Simulation summary

amorphous InGaZnO$_4$, Ga atom (bonded to 4 O; 3.42 Å from the defect) at an O vacancy (charge +2; the missing O was bonded to 3 In and 1 Ga; nearest metals In at 2.2 Å, Ga at 2.4 Å, In at 2.4 Å, In at 2.6 Å and Ga at 3.4 Å) by HSE06 on r2SCAN geometries (remark: such values missed their lab check; a learned potential made the glass) => C_Q (e²qQ/h) of ⁷¹Ga 19.5 MHz
Rh3 adsorbed on the α-cristobalite SiO$_2$(101) surface with 4.9 Si-H groups per nm², energetically lowest form found, including reactive binding to the surface by r2SCAN+rVV10 (remark: this method missed its lab check; it reacts with the surface, and a lower structure may well be missing) => energy gain per atom on clustering of isolated adatoms (positive if clustering is favorable) 0.99 eV, formation energy per atom relative to the bulk metal 2.16 eV, mean adsorption energy per atom relative to free atoms (positive = exothermic) 3.62 eV
MoCl$_3$* dissociation to MoCl$_2$* + Cl* at the (111) surface of molybdenum by rev-vdW-DF2 (remark: this method missed its lab check) => barrier height from the adsorbed reactant to the transition state 0.25 eV
the gas-phase dissociative electron attachment e⁻ + SnMe2Cl2 → SnMeCl2 + CH3⁻ by PBE0-D3(BJ)//ωB97X-D3(BJ) (remark: not checked against measurements) => 0 K thermochemical limit for the reaction 2.88 eV
beta-SiC, bromine replacing carbon, charge state +3, free-carrier scattering neglected, defect concentration 1 × 10²⁰ cm⁻³ by r2SCAN + T-matrix and Boltzmann transport (remark: this method missed its lab check on dopants that give free carriers) => average phonon-defect relaxation rate 1/τ at 2 THz, mass mismatch only 0.45 ns⁻¹, average phonon-defect relaxation rate 1/τ at 3 THz, mass mismatch only 3.1 ns⁻¹, average phonon-defect relaxation rate 1/τ at 4 THz, mass mismatch only 16 ns⁻¹, average phonon-defect relaxation rate 1/τ at 6 THz, mass mismatch only 260 ns⁻¹, average phonon-defect relaxation rate 1/τ at 8 THz, mass mismatch only 110 ns⁻¹, average phonon-defect relaxation rate 1/τ at 12 THz, mass mismatch only 63 ns⁻¹
(2×2)-O_hcp/Ru(0001) at θ_O = 0.25, C atom (bonded to 3 H and Si; one of 3 alike) of intact adsorbed SiMe3Cl, surface concentration Γ = 0.99 nm⁻² by PBEsol ΔSCF on r2SCAN+rVV10 geometries (remark: its lab check passed, but had no case like this; at best metastable, as a reacted form is lower; the hole is probably overscreened in this small cell) => C 1s binding energy (referenced to the Fermi level, calibrated to one measured line) 284.34 eV
clean (100) surface of TiN, reaction BuSH → SBu* + H* (by S-H scission, with the H going to the surface's N; BuSH = butanethiol), 1.16 nm² supercell, gas pressure 10 Pa by transition-state theory on optB88-vdW//r2SCAN+rVV10 (remark: r2SCAN+rVV10 missed its lab check on sticking probabilities; with estimated vibrations) => log10 of the first-order rate constant for reaction of the adsorbed species, in s⁻¹, at 250 °C 11.1
(110)-cut slab of B1-MgO (Fm-3m) with 10 cationic layers and vacuum on both sides, 2×2 slab model with a 50 Å² cross section, 2 NH$_3$ added to each of its two faces by r2SCAN+rVV10 => adsorption energy per NH$_3$ relative to the bare film (negative if favorable) -2.024 eV
amorphous In-Ga oxide (In:Ga = 1:5), O atom (bonded to 3 Ga; 3.43 Å from the defect) at an O vacancy (charge +2; the missing O was bonded to 3 Ga; nearest metals Ga at 2.1 Å, Ga at 2.6 Å, Ga at 2.7 Å, Ga at 3.1 Å and Ga at 3.4 Å) by r2SCAN (remark: not checked against measurements; a learned potential made the glass; includes a lasting rearrangement of the glass; without the cell's charged background, about 0.2 eV higher per unit of positive charge; with the core hole its sign may differ) => initial-state ΔBE(O 1s) vs. the O mean in the defect-free film -0.62 eV, initial-state contribution to the O 1s binding energy shift, referenced to the same atom with no defect present -0.33 eV
Si3Ge (P-4m2) with Bi on 6.25% of the Ge sites (7.5×10²⁰ cm⁻³), ordered alloy, periodic array of neutral dopants, at the undoped r2SCAN lattice, no spin-orbit coupling by HSE06 on r2SCAN geometries (remark: not checked against measurements) => M$_{rms}$·V$_{cell}$ for dopant scattering of electrons (q = 0.57 Å⁻¹, states 0.21 eV from E$_c$) 52 eV Å³
Si(100)-(2×1) with the dangling bond of every dimer atom saturated by one H, Zr atom (bonded to 4 Cl and H) of intact adsorbed ZrCl4, surface concentration Γ = 0.85 nm⁻² by r2SCAN+rVV10 => length of the shortest zirconium–chlorine bond 2.32 Å, max. Zr-Cl bond distance 2.34 Å, r(Zr-H) 2.34 Å, z − z(top heavy atom of the adsorbate-free surface) 3.3 Å
CH$_3$C(C)CH$_3$ adsorbed on the W(110) surface by r2SCAN+rVV10//rev-vdW-DF2 (remark: the same calculation in rev-vdW-DF2 missed its lab check) => formation energy referenced to gas-phase CH$_4$ and H$_2$ 2.26 eV
Hf5Rh2In4 in Pbam, axes c < a < b by r2SCAN => cell parameter a 7.567 Å, lattice parameter b 17.393 Å, c 3.354 Å [experimental value: a = 7.575, b = 17.321, c = 3.334 Å (diffraction, on the paper's own axes)]
amorphous Si3N4 with 4.3 NH2 and 4.3 NH per nm², RuO4 adsorbed on a full inhibitor layer of 2,2,6,6-tetramethyl-3,5-heptanedione (enol) (bound by Hthd + NH2* → C11H19O2* + NH3; 1.7 per nm²), less one molecule per cell,, 1.16 nm² cell by transition-state theory on HSE06-D3(BJ)//r2SCAN+rVV10 (remark: not checked against measurements; one patch of a glass that a learned potential made; the reference layer relaxed to a lower form; the slab has a lower form; with estimated vibrations) => activation energy for molecular desorption from the Arrhenius equation at 250 °C 0.60 eV, 150 °C rate constant for desorption as the intact molecule, as log10(k/s⁻¹) 8.2, 250 °C rate constant for desorption as the intact molecule, as log10(k/s⁻¹) 9.6, 350 °C rate constant for desorption as the intact molecule, as log10(k/s⁻¹) 10.5
an extra Cu atom in amorphous Si4O5N2, charge +2, Fermi level at mid-gap, mean over cells' lowest sites by DD-PBE0 on r2SCAN geometries (remark: not checked against measurements; a learned potential made the glass) => insertion energy relative to an isolated Cu atom 0.24 eV
ZnSe in F-43m, Cd on Zn's site at the coherent twin boundary on (111), a rotation twin, charge 0 by r2SCAN => Bader charge of Cd at the site nearest the fault plane 0.80 e, nearest-neighbour distance of Cd at the site closest to the fault plane 2.614 Å, Bader charge of Cd far from the fault 0.80 e, distance between Cd and its closest neighboring atom, far from the fault 2.611 Å, relaxation volume at a bulk-like site far from the fault plane 11.0 Å³
Os$_2$Lu in No. 194, no grain boundaries, completely diffuse surface scattering, orientation average by r2SCAN + a Boltzmann size-effect model (remark: not checked against measurements; its bulk resistivity comes from a calculation that missed its lab check; the mean free path is too short for Boltzmann transport to be reliable) => thin-film resistivity at 295 K and 5 nm thickness 107 uOhm cm, thin-film resistivity at 295 K and 10 nm thickness 100 uOhm cm, thin-film resistivity at 295 K and 20 nm thickness 96.7 uOhm cm, thin-film resistivity at 295 K and 50 nm thickness 94.8 uOhm cm
Ruddlesden-Popper Sr4Ti3O10, (001) film clamped to the lattice of SrMoO3, space group Aea2, the ideal Ruddlesden-Popper cell's axes a ≤ b by LDA (remark: the same calculation in r2SCAN+rVV10 missed its lab check; the cell is polar, so this may be a frozen ferroelectric's response; r2SCAN+rVV10 missed a lab check of how strain shifts anatase's soft mode) => soft TO mode frequency for E ∥ a 114 cm⁻¹, soft-mode frequency ω$_s$ in the b direction 114 cm⁻¹, frequency of the soft mode polarized along c 181 cm⁻¹, soft-mode share of the a-axis lattice permittivity 0.29, b-axis soft-mode contribution normalized to the b-axis ionic dielectric constant 0.29, relative contribution of the soft mode to the lattice dielectric constant along c 0.23
V_O defect in the interface region of a-HfO$_2$ on a-In$_3$GaZn$_2$O$_8$, mixed Hf/Zn coordination (2 Hf, 1 Zn), 2.0 Å inside a-HfO$_2$ from interface 1 by HSE06 (remark: one site in one model; one charge is only metastable; the carrier is trapped on other atoms nearby; not converged with the cell's size; this method missed its lab check) => ε(+1/0) − E$_{VBM}$, a-In$_3$GaZn$_2$O$_8$ 2.32 eV, thermodynamic transition level (+1/0), energy below the conduction band minimum of amorphous In$_3$GaZn$_2$O$_8$ -0.05 eV, ε(+1/0) − E$_{VBM}$, a-HfO$_2$ 2.75 eV, thermodynamic transition level (+1/0), energy below the conduction band minimum of amorphous HfO$_2$ 2.80 eV
polar orthorhombic (Pca21) HfO2 with Ce on 6.25% of the cation sites, (111) film at -3% biaxial strain, one quasi-random Hf30Ce2O64 cell, single domain, axis 1 the long one and 3 along the polarization as counted from fluorite by LDA (remark: not checked against measurements) => stiffness tensor element c$_{44}$ 94 GPa, stiffness tensor element c$_{55}$ 103 GPa, stiffness tensor element c$_{66}$ 144 GPa
m-phase ZrO$_2$ (P21/c) containing yttrium at 6.25% and tantalum at 6.25% of all cations, cell and ions relaxed to zero stress, single Zr$_{28}$Y$_2$Ta$_2$O$_{64}$ SQS cell by r2SCAN+rVV10 => unit-cell angle β 99.0 °, cell volume divided by the number of cation sites 35.11 Å³
dissociation of adsorbed HI into adsorbed H and I on Si-terminated tetragonal MoSi$_2$(112) by rev-vdW-DF2 (remark: not checked against measurements) => surface reaction energy ΔE, each adsorbate in its own cell -1.78 eV
AlNi in No. 221, unsupported 0.74-nm-thick nanosheet with (111) faces, made, conduction along [10$\bar{1}$] at 300 K, ordered array of 7.1 nitrogen adatoms per nm² on the upper face of 9 atomic layers ending in aluminum on both sides by RPBE on rescaled r2SCAN geometries (remark: not checked against measurements) => G$_{ball}$/W 5.63 G₀/nm, ballistic conductance per unit cross-sectional area 0.576 ×10¹⁵ S/m², ballistic G/A as a fraction of the bulk value 0.578, conductivity relative to bulk at the same constant relaxation time 0.322, ballistic conductance normalized to the clean-film value in the same crystallographic direction 0.566
the aqueous equilibrium [Au(H2O)2]⁺ ⇌ [Au(OH)(H2O)] + H⁺ by ωB97M-V/SMD//B3LYP-D4 with 12 explicit outer waters (remark: this method missed its lab check; the method's mean absolute error on like measurements is 1.6 log units) => pK_a at 25 °C 4.5, standard Gibbs free energy change for the reaction at 25 °C 25.7 kJ mol⁻¹
Ti on Mo's site beside a vacancy of Te in free-standing monolayer 2H-MoTe2 by HSE06 (remark: the spin is unsure; may be a broken-symmetry spin state; such sites, shapes and spins missed their lab check) => μ$_{spin}$, net, at charge -1 1 Bohr magnetons, μ$_{spin}$, net, at charge -2 0.0 Bohr magnetons
gaseous 4-NCC6H4NH2, name: 4-aminobenzonitrile by binary-encounter-Bethe (BEB) theory on Hartree-Fock orbitals with an ωB97M-V threshold (remark: not checked against measurements) => total ionisation cross section σ$_{ion}$ for 70 eV electrons 16.6 Å², total ionisation cross section σ$_{ion}$ for 100 eV electrons 16.4 Å², total ionisation cross section σ$_{ion}$ for 200 eV electrons 13.2 Å², total ionisation cross section σ$_{ion}$ for 500 eV electrons 7.88 Å², total ionisation cross section σ$_{ion}$ for 1000 eV electrons 4.81 Å²
amorphous Al2O3 with 7.2 OH per nm², 1,2,4-triazole adsorbed, 1.11 nm² cell, gas at 10 Pa by transition-state theory on r2SCAN+rVV10 (remark: not checked against measurements; includes a surface proton's move; one patch of a glass that a learned potential made; the slab has a lower form) => log10(θ) at adsorption-desorption equilibrium for the intact molecule, 250 °C, reactions ignored -0.1
reaction P2* → 2 P* on Al-terminated θ-CuAl2(001) by RPBE//rev-vdW-DF2 (remark: not checked against measurements; the surface itself rearranges) => surface reaction energy ΔE, each adsorbate in its own cell -1.29 eV
the gas-phase reaction [AlFCl2]2 → 2 AlFCl2 by a collision-limit estimate on CCSD(T)//PBE0-D3(BJ) (remark: not checked against measurements) => upper bound on log10(k∞/s⁻¹) at 200 °C -1.4, upper bound on log10(k∞/s⁻¹) at 300 °C 2.3, upper bound on log10(k∞/s⁻¹) at 400 °C 4.9
gas-phase reaction ZrCl4 + H2S → ZrCl3(SH) + HCl by transition-state theory on CCSD(T)//PBE0-D3(BJ) (remark: not checked against measurements; the barrier from the reactants' complex may be much higher) => log10 k$_{eff}$ (s⁻¹) per molecule at 100 Pa co-reactant pressure and 200 °C -4.3, log10 k$_{eff}$ (s⁻¹) per molecule at 100 Pa co-reactant pressure and 300 °C -2.9, log10 k$_{eff}$ (s⁻¹) per molecule at 100 Pa co-reactant pressure and 400 °C -2.0
gas-phase reaction WCl4(OiPr)2 → WCl3(OiPr)2 + Cl by a collision-limit estimate on PBE0-D3(BJ) (remark: not checked against measurements; the functionals disagree widely) => upper bound on log10(k∞/s⁻¹) at 200 °C -10.4, upper bound on log10(k∞/s⁻¹) at 300 °C -5.5, upper bound on log10(k∞/s⁻¹) at 400 °C -2.0
2H-WS$_2$, antimony replacing tungsten by r2SCAN+rVV10 with HSE06 band edges (remark: a charge may not be stable; this method missed its lab check) => E(-1/-2) - E$_{VBM}$ 1.48 eV, E$_{CBM}$ - E(-1/-2) 0.10 eV